Calculated properties

monoclinic TaW$_2$Ru (C2/m) by DFT-PBEsol -> enthalpy of formation -0.01 eV atom⁻¹
orthorhombic MgRuAl (Pmmm) by DFT-PBEsol -> enthalpy of formation -0.20 eV atom⁻¹
Ca2Ge2Te3Se (Pm) by DFT-PBEsol -> enthalpy of formation -0.86 eV atom⁻¹
triclinic AgMnAlTe$_3$ (P1) by SevenNet-l3i5 (machine-learned potential) -> enthalpy of formation -0.29 eV atom⁻¹
orthorhombic LiY$_2$O$_3$H (Immm) by RPA@r²SCAN (remark: doubtful: it includes the strain energy of another functional's geometry) -> enthalpy of formation -2.86 eV atom⁻¹
Au2CdSiTe4 (I-4) by optB88-vdW -> enthalpy of formation -0.10 eV atom⁻¹
monoclinic K$_5$CuO$_4$ (C2/m) by MACE-MPA-0 (machine-learned potential) -> enthalpy of formation -1.07 eV atom⁻¹
tetragonal V$_4$RhAu$_3$ (I4/mmm) by AM05 (remark: doubtful: it includes the strain energy of another functional's geometry) -> enthalpy of formation -0.09 eV atom⁻¹
Mg2GaPN4 (Pmn21) by r²SCAN+D3(BJ) -> enthalpy of formation -1.03 eV atom⁻¹
tetragonal V$_2$RuNiSn$_2$ (I$\bar{4}$2d) by DFT-r2SCAN -> enthalpy of formation -0.14 eV atom⁻¹
rhombohedral CoPtSi$_4$ (R$\bar{3}$m) by DFT-PBEsol -> enthalpy of formation -0.56 eV atom⁻¹
hexagonal TaTiGe (P$\bar{6}$2m) by DFT-HSE06 (remark: doubtful: it includes the strain energy of another functional's geometry) -> enthalpy of formation -0.58 eV atom⁻¹
orthorhombic Pb$_3$Ge$_5$ (Pmm2) by DFT-HSE06 -> enthalpy of formation 0.22 eV atom⁻¹
cubic V$_4$SiS$_8$ (F$\bar{4}$3m) by DFT-r2SCAN (remark: doubtful) -> enthalpy of formation -1.10 eV atom⁻¹
Cs2KAl3Bi3H3 (R3) by TM -> enthalpy of formation -0.25 eV atom⁻¹
cubic ordered VW$_{0.5}$Mo$_{0.5}$ (Fm$\bar{3}$m) by RPA@r²SCAN -> enthalpy of formation -0.06 eV atom⁻¹
trigonal Mg$_2$Hg$_3$Zn$_3$S$_8$ (P3m1) by PET-OMAD-S+D3(BJ) (machine-learned potential) -> enthalpy of formation -0.76 eV atom⁻¹
Cd2SiGeP4 (I-4) by OFR2 -> enthalpy of formation -0.19 eV atom⁻¹
K2CdGeS4 (I-4) by rev-vdW-DF2 -> enthalpy of formation -0.94 eV atom⁻¹
orthorhombic YAg (Cmcm) by PET-OMAD-S (machine-learned potential) -> enthalpy of formation -0.32 eV atom⁻¹ [experimental value: YAg (Pm-3m): formation enthalpy -0.278 eV/atom]
orthorhombic CaLaPdZn (Amm2) by PBEsol+SOC (remark: doubtful: it includes the strain energy of another functional's geometry) -> enthalpy of formation -0.49 eV atom⁻¹
tetragonal Au$_2$AgIn (I4/mmm) by rMS-RPBEl (remark: doubtful: it includes the strain energy of another functional's geometry) -> enthalpy of formation -0.15 eV atom⁻¹
monoclinic CaPbCdO$_2$ICl (Cm) by DFT-HSE06 (remark: doubtful: it includes the strain energy of another functional's geometry) -> enthalpy of formation -1.62 eV atom⁻¹
tetragonal Ta$_5$W (P4/mmm) by DFT-HSE06 -> enthalpy of formation -0.04 eV atom⁻¹
orthorhombic CsCN (Pmmn) by TM -> enthalpy of formation -0.33 eV atom⁻¹ [experimental value: CsCN (Pm-3m): formation enthalpy -121 kJ/mol (298.15 K)]
orthorhombic PdGeTe (Pmn2$_1$) by DFT-PBEsol -> enthalpy of formation -0.33 eV atom⁻¹
Sn4Se3S3 (P2/m) by DFT (LDA) -> enthalpy of formation -0.45 eV atom⁻¹
orthorhombic ordered HgS$_{0.2}$Te$_{0.8}$ (Imm2) by DFT-r2SCAN -> enthalpy of formation -0.19 eV atom⁻¹
cubic MgRuCuSn (F$\bar{4}$3m) by r²SCAN+rVV10 -> enthalpy of formation -0.06 eV atom⁻¹
InFeVBr6 (P312) by optB86b-vdW (remark: not the ground state; doubtful: it includes the strain energy of another functional's geometry) -> enthalpy of formation -0.90 eV atom⁻¹
trigonal Li$_3$F$_2$Cl (P$\bar{3}$m1) by DFT-r2SCAN -> enthalpy of formation -2.71 eV atom⁻¹
tetragonal AgLa$_2$Y (I$\bar{4}$m2) by mBEEF -> enthalpy of formation 0.01 eV atom⁻¹